First-principles data

Within r²SCAN, face-centered cubic Pd (+3.6% [110] uniaxial strain, lateral dimensions fixed) is found to have a DOS near EF (about ±0.2 eV) of 2.177 states/eV per atom, an average vF of 2.879 10⁵ m/s, a free-carrier plasma energy averaged over all directions of 7.136 eV, an orientation-averaged ρλ product of 4.536 10⁻¹⁶ Ω m², a ΔE vs. the undeformed cell of 13.47 meV/atom and an axial stress under uniaxial loading (tensile positive) of 7.479 GPa. Experiment gives unstrained Pd (Fm-3m) a plasma energy of 5.46 eV (Drude fit by eye to infrared optical constants).
Within MS1, RhCu in I41/amd is found to have a DOS near EF (about ±0.2 eV) of 1.043 states/eV per atom and an average vF of 2.533 10⁵ m/s.
Within r²SCAN, tetragonal Ti4C3N in No. 123 is found to have a DOS near EF (about ±0.2 eV) of 0.226 states/eV per atom.
HfCuAl in Immm (on the lattice of HfCuZn) was studied in HSE, where its DOS near EF (about ±0.2 eV) equals 0.566 states/eV per atom.
Ti2Ga in I4/mmm was studied in r²SCAN, where its DOS near EF (about ±0.2 eV) equals 0.550 states/eV per atom, its average vF equals 3.564 10⁵ m/s, its free-carrier plasma energy averaged over all directions equals 3.662 eV, its unscreened plasma energy in the basal plane equals 4.323 eV, its bare c-axis plasma frequency ωp,c equals 1.690 eV and its orientation-averaged ρλ product equals 15.06 10⁻¹⁶ Ω m².
tetragonal ScZrTi2As2 in No. 107 (using the ScZrTi2Sb2 cell parameters) was studied in r²SCAN, where its DOS near EF (about ±0.2 eV) equals 0.800 states/eV per atom.
L11 PdAg was studied in revTPSS, where its DOS near EF (about ±0.2 eV) equals 0.479 states/eV per atom, its average vF equals 6.558 10⁵ m/s, its free-carrier plasma energy averaged over all directions equals 6.284 eV, its unscreened plasma energy in the basal plane equals 6.518 eV, its bare c-axis plasma frequency ωp,c equals 5.786 eV and its orientation-averaged ρλ product equals 9.189 10⁻¹⁶ Ω m².
cubic TiNb3C4 in No. 221 (using the Nb3CrC4 cell parameters) was studied in rSCAN, where its DOS near EF (about ±0.2 eV) equals 0.320 states/eV per atom.
Within LDA (VWN), tetragonal WPtCd in No. 129 ((001) plane strained biaxially by +1.5%) is found to have a DOS near EF (about ±0.2 eV) of 0.503 states/eV per atom.
Within HSE, cubic CaYIr4 in No. 216 ((001) plane strained biaxially by +1%) is found to have a DOS near EF (about ±0.2 eV) of 0.679 states/eV per atom, a ΔE vs. the undeformed cell of 2.941 meV/atom and an average in-plane stress (tensile positive) of 2.669 GPa.
Within optB88-vdW, In4NAs3 in R3m (-2.4% biaxial strain in the (0001) plane) is found to have a DOS near EF (about ±0.2 eV) of 0.124 states/eV per atom, a ΔE vs. the undeformed cell of 10.34 meV/atom and an average in-plane stress (tensile positive) of -2.696 GPa.
hexagonal SrPdSb in No. 194 was studied in HSE, where its DOS near EF (about ±0.2 eV) equals 0.619 states/eV per atom.